Calculated properties

When AlGaSb₂ (No. 115) is calculated with r2SCAN+D4, the cell volume per atom is 28.9 Å³/atom. When Cs₄Fe₂O₅ (No. 15) is calculated with PBE+U, the cell volume per atom is 23.7 Å³/atom. When SnGe₂S₃ (No. 12) is calculated with GGA-PBE, the cell volume per atom is 21.9 Å³/atom. When LiMnF₃ (No. 221) is calculated with GGA-PBEsol, the cell volume per atom is 13.7 Å³/atom. In experiments on InP (F-43m), the volume is 25.27 Å³/atom (diffraction). We ran MACE-MPA-0 (machine-learned potential) on indium monophosphide (No. 140) and found that its cell volume per atom is 21.4 Å³/atom. When Sc₂AuAlGe₂ (No. 25) is calculated with MACE-MPA-0 (machine-learned potential), the cell volume per atom is 18.5 Å³/atom. We ran MACE-MPA-0 (machine-learned potential) on pyrochlore Pb2Ta2O7 (Fd-3m) (at 12 GPa) and found that its cell volume per atom is 13.5 Å³/atom. When Al₄PAs₃ (No. 8) (-2.25% biaxial strain in the (001) plane) is calculated with GGA-PBEsol, the cell volume per atom is 21.7 Å³/atom. When ScInN₂ (No. 123) (-1% uniaxial strain along [001]) is calculated with DFT-LDA, the cell volume per atom is 11.5 Å³/atom. We ran rev-vdW-DF2 on 2H-tungsten(IV) telluride (No. 194) and found that its cell volume per atom is 25.5 Å³/atom. As measured, Te (P3221) has a volume of 33.77 Å³/atom (diffraction). When trigonal tellurium is calculated with PBE+D3(BJ), the cell volume per atom is 32.1 Å³/atom. When Zr2Ir (I4/mcm) (+1% biaxial strain in the (001) plane) is calculated with r2SCAN meta-GGA, the cell volume per atom is 20.7 Å³/atom. We ran rev-vdW-DF2 on SrTiPt₂Ga₂ (No. 44) (at 0.5 GPa) and found that its cell volume per atom is 19.7 Å³/atom. When WMo₃S₈ (No. 6) is calculated with rev-vdW-DF2, the cell volume per atom is 18.4 Å³/atom. We ran optB86b-vdW on TiTaCu2 (Pmm2) and found that its cell volume per atom is 14.7 Å³/atom. When WNbCrN₃ (No. 155) is calculated with DFT-LDA (remark: doubtful), the cell volume per atom is 9.4 Å³/atom. In the lab, unstrained Al2Se3 (Cc) shows a volume of 24.63 Å³/atom (diffraction). When dialuminum triselenide (No. 146) (+0.75% biaxial strain in the (0001) plane) is calculated with GGA-PBEsol, the cell volume per atom is 24.6 Å³/atom. Experiment gives unstrained K2Au3 (Immm) a volume of 27.04 Å³/atom (diffraction). We ran PET-MAD-S 1.6 (machine-learned potential) on K₂Au₃ (No. 71) (+1.2% biaxial strain in the (001) plane) and found that its cell volume per atom is 27.7 Å³/atom. When MoWN₂ (No. 44) is calculated with AM05, the cell volume per atom is 10.0 Å³/atom. Experiment gives ScRu (Pm-3m) at ambient pressure a volume of 16.43 Å³/atom (diffraction). We ran TPSS on B2 ScRu (No. 221) (at 4 GPa) and found that its cell volume per atom is 15.9 Å³/atom. When Cd2SSe (P3m1) is calculated with r2SCAN meta-GGA, the cell volume per atom is 27.2 Å³/atom. In the lab, CuGaO2 (R-3m) shows a volume of 11.32 Å³/atom (diffraction). When 2H-copper(I) gallium oxide (No. 194) is calculated with vdW-DF2, the cell volume per atom is 12.4 Å³/atom. Measurements on In (I4/mmm) find a volume of 25.49 Å³/atom (diffraction). We ran GGA-PBEsol on body-centered tetragonal indium metal and found that its cell volume per atom is 25.3 Å³/atom. We ran vdW-DF-cx on GeSnSeTe (No. 123) and found that its cell volume per atom is 27.4 Å³/atom.